First-principles data

According to HSE06@PBE, theta-alumina in C2/m has a computed band gap of 6.18 eV. When it is measured, the band gap is 7.4 eV (θ).

At the HSE level, rock-salt strontium oxide (001) in Fm-3m (13.0 Å thin film) shows a computed band gap of 3.42 eV. In the lab, bulk SrO (Fm-3m) shows a band gap of 5.7 eV.

At the WC level, C54-titanium disilicide (001) (8.6 Å thin film) shows a computed band gap of 0.00 eV. As measured, bulk TiSi2 (Fddd) has a band gap of 0 eV (a metal, no gap).

At the HSE06@PBE level, zinc-blende Si0.5Ge0.5 (110) (d_slab = 15.9 Å, hydrogen termination) shows a computed band gap of 1.53 eV. In experiments on Si0.5Ge0.5 (alloy, amorphous), the optical gap is 1.43 eV (film, hydrogenated a-Si,Ge:H, about 50 at.% Ge, magnetron sputtered, Tauc plot).